First-principles data

| Formula | Symmetry | Case | Theory | Remark | Result | observed |
|---|---|---|---|---|---|---|
| Cd3S2Se | Cc | - | TASK | - | median of the optical transition energies 7.112 eV | - |
| cubic RbBaP | F-43m, #216 | - | GGA-PBEsol | - | effective mass of electrons 0.25 m0 | - |
| orthorhombic YSeS | Pmmn, #59 | superlattice, 2/2 stacking | WC | doubtful: it includes the strain energy of another functional's geometry | E_form -1.79 eV atom⁻¹ | - |
| tetragonal Co2ZnSi | P4/mmm, #123 | - | PBEsol+DMFT | - | largest long-lived d-shell local moment in the paramagnetic state 0.162 Bohr magnetons; largest unscreened (instantaneous) d-shell local moment 1.311 Bohr magnetons; effective mass enhancement 1.417 | - |
| hexagonal VC | P63/mmc, #194 | - | PET-OMat-S (machine-learned potential) | - | V/N 9.2 Å^3/atom | VC (Fm-3m): volume 9.14 Å³/atom (diffraction) |
| trigonal InSn | P-3m1, #164 | superlattice, 4/4 stacking | vdW-DF3-opt1 | - | density of states within about 0.4 eV of the Fermi energy 0.538 states/eV per atom | - |
| orthorhombic ordered Ag2SiTe0.5S0.5Se2 | Pmc21, #26 | superlattice, 2/2 stacking | r2SCAN meta-GGA | - | E_form -0.28 eV atom⁻¹ | - |
| monoclinic NaPoSeS | P2/c, #13 | superlattice, 2/2 stacking | HSE06 hybrid DFT | - | calculated electronic band gap 0.00 eV | - |
| TiFeIrGa | F-43m | - | PET-OMat-S (machine-learned potential) | - | aggregate compressional wave velocity VP 5.456 km/s; shear sound speed (polycrystalline) 2.994 km/s; Debye temperature (elastic) 417.1 K | - |
| NiSnN2 | I-42d | - | HSE06 hybrid DFT | doubtful: a missing or small moment may come from starting with too little spin, or none | calculated electronic band gap 0.00 eV | - |
| cubic PdGa | Pm-3m, #221 | - | GGA-PBEsol | - | E_form -0.61 eV atom⁻¹ | PdGa (P213): formation enthalpy -143.2 kJ/mol (powder, direct synthesis calorimetry) |
| Hf2NiCu3AlGa | P3m1 | 1 + 1 superlattice | GGA-PBEsol | - | V/N 14.6 Å^3/atom | - |
| zinc blende SiC | - | - | GGA-PBEsol | - | V/N 10.3 Å^3/atom | volume 10.35 Å³/atom (diffraction) |
| tetragonal RhAuIn4 | P4/mmm, #123 | - | r2SCAN meta-GGA | - | E_form -0.37 eV atom⁻¹ | - |
| Co4Ag2AlSn | P4/mmm | 2 + 2 superlattice | PBEsol+DMFT | - | largest long-lived d-shell local moment in the paramagnetic state 0.583 Bohr magnetons; largest unscreened (instantaneous) d-shell local moment 1.477 Bohr magnetons; effective mass enhancement 2.054 | - |
| A15 Nb3Sn | Pm-3n, #223 | - | HSE06 hybrid DFT | - | E_form -0.26 eV atom⁻¹ | NbSn0.3333 (alloy, Pm-3n): formation enthalpy -21.59 kJ/mol (298 K, Knudsen effusion mass spectrometry at high temperature) |
| rock salt MgO | - | - | PET-OMat-S (machine-learned potential) | - | aggregate compressional wave velocity VP 9.420 km/s; shear sound speed (polycrystalline) 5.794 km/s; Debye temperature (elastic) 894.4 K | longitudinal speed of sound 9.692 km/s (periclase, single crystal, 298 K, isotropic average from single-crystal data), transverse speed of sound 6.041 km/s (periclase, single crystal, 298 K, isotropic average from single-crystal data), Debye temperature 950 K (from elastic constants, approximate value) |
| CrB-type NiB | - | - | DFT-LDA | - | V/N 7.7 Å^3/atom | volume 8.02 Å³/atom (diffraction) |
| ZrGeO4 | Cmmm | - | MACE-MPA-0 (machine-learned potential) | - | Hill-averaged shear modulus GH 96.34 GPa; Hill-averaged Young's modulus 248.4 GPa; highest Γ-point phonon frequency of the simulation cell 742.1 cm^-1; Poisson's ratio from the Hill-averaged bulk and shear moduli 0.289; aggregate compressional wave velocity VP 7.707 km/s; shear sound speed (polycrystalline) 4.198 km/s | - |
| monoclinic ordered Cs0.5Rb0.5HTe | Pm, #6 | superlattice, 1/1 stacking | DFT-LDA | - | reciprocal of the direction-averaged inverse hole effective mass 0.704 m0 | - |
| rhombohedral V3Mo3Sn2 | R32, #155 | superlattice, 1/1 stacking | r2SCAN meta-GGA | - | density of states within about 0.4 eV of the Fermi energy 0.534 states/eV per atom | - |
| Ag2SnP2 | P-3m1 | - | r2SCAN meta-GGA | - | density of states within about 0.4 eV of the Fermi energy 0.367 states/eV per atom | - |
| BaIrS2 | Cmcm | - | TM | - | calculated electronic band gap 0.00 eV | - |
| tetragonal Li4Ag | I4/m, #87 | - | MS-PBEl | - | E_form -0.13 eV atom⁻¹ | - |